DFT results

DFT-PBEsol gives CuRu4Ta2Ti3 [P4mm, tetragonal] a volume of 14.6 Å^3/atom.
DFT-r2SCAN predicts that BiAgLi2 [F-43m, cubic] (+0.5% uniaxial strain along [001]) has a volume of 19.5 Å^3/atom. Measurements on unstrained BiAgLi2 (F-43m) find a volume of 19.10 Å³/atom (diffraction).
DFT-PBEsol predicts that VTaO5 [I4mm, tetragonal] (at 16 GPa) has a volume of 15.0 Å^3/atom. In experiments on VTaO5 (Pnma) at ambient pressure, the volume is 16.19 Å³/atom (diffraction).
DFT-PBE gives Co11Tm3B4 [P6/mmm, hexagonal] a volume of 11.6 Å^3/atom.
PET-MAD-S 1.6 (machine-learned potential) predicts that C15 Ir2Y (-1% biaxial strain in the (001) plane) has a volume of 17.8 Å^3/atom. In the lab, unstrained Ir2Y (Fd-3m) shows a volume of 17.75 Å³/atom (diffraction).
PET-OMat-S (machine-learned potential) predicts that TaHfC2 [P-4m2, tetragonal] (-1% biaxial strain in the (100) plane) has a volume of 14.8 Å^3/atom.
SCAN gives GaAl2As3 [I-4m2, tetragonal] (+1% biaxial strain in the (110) plane) a volume of 23.0 Å^3/atom.
LAK predicts that PdAuAg6 [P4/mmm] has a volume of 18.9 Å^3/atom.
PET-OMAD-S (machine-learned potential) gives TiO2 [Fd-3m, cubic] (+1.5% biaxial strain in the (001) plane) a volume of 24.2 Å^3/atom. In the lab, unstrained TiO2 (P42/mnm) shows a volume of 10.38 Å³/atom (diffraction).
MACE-MPA-0 (machine-learned potential) gives ScTlSeTe [R3m] a volume of 29.4 Å^3/atom.
DFT (LDA) gives ZrN [P6_3/mmc, hexagonal] (-0.5% biaxial strain in the (11-20) plane) a volume of 11.6 Å^3/atom. As measured, unstrained ZrN (Fm-3m) has a volume of 11.99 Å³/atom (diffraction).
DFT-PBEsol gives AgCoBr2 [R3m, rhombohedral] a volume of 24.0 Å^3/atom.
PET-OMat-S (machine-learned potential) gives Mn3O4 [Fdd2, orthorhombic] (-0.8% uniaxial strain along [001]) a volume of 11.9 Å^3/atom. In experiments on unstrained Mn3O4 (I41/amd), the volume is 11.16 Å³/atom (diffraction).
PET-MAD-S 1.6 (machine-learned potential) gives betaII-VLi3O4 a volume of 10.5 Å^3/atom. In experiments on VLi3O4 (Pmn21), the volume is 10.65 Å³/atom (diffraction).
DFT-PBE gives CO2 [C2/c, monoclinic] a volume of 8.0 Å^3/atom. Experiment gives CO2 (Pa-3) a volume of 14.82 Å³/atom (150 K, diffraction).
PET-OMat-S (machine-learned potential) predicts that HgCsBr3 [Pm-3m, cubic] (at 0.5 GPa) has a volume of 35.9 Å^3/atom. Experiment gives HgCsBr3 (Pm-3m) at ambient pressure a volume of 38.42 Å³/atom (diffraction).
revPBE gives Zr3MoTi4Si8 [Pmm2] a volume of 16.4 Å^3/atom.
SevenNet-l3i5 (machine-learned potential) gives Ni3PdGeSi3 [Pm, monoclinic] a volume of 13.2 Å^3/atom.
DFT-r2SCAN predicts that Zr5Hf3N8 [P3m1, trigonal] has a volume of 11.9 Å^3/atom.
DFT-PBE gives Ga3AlO6 [Cm] (+1% biaxial strain in the (100) plane) a volume of 10.7 Å^3/atom.
GFN1-xTB (tight binding) predicts that SnGeSi4N8 [Pm, monoclinic] (+1.5% uniaxial strain along [001]) has a volume of 11.8 Å^3/atom.
DFT-r2SCAN gives Al2MoO6 [P42/mnm] a volume of 9.6 Å^3/atom.
DFT-PBEsol predicts that α-Ga2O3 [R-3c, rhombohedral] (-1% biaxial strain in the (0001) plane) has a volume of 9.6 Å^3/atom. Experimentally, unstrained Ga2O3 (C2/m) has a volume of 10.44 Å³/atom (273 K, diffraction).
PET-OMat-S (machine-learned potential) gives InSc2Y9N12 [C2/m, monoclinic] (+3% uniaxial strain along [001]) a volume of 14.3 Å^3/atom.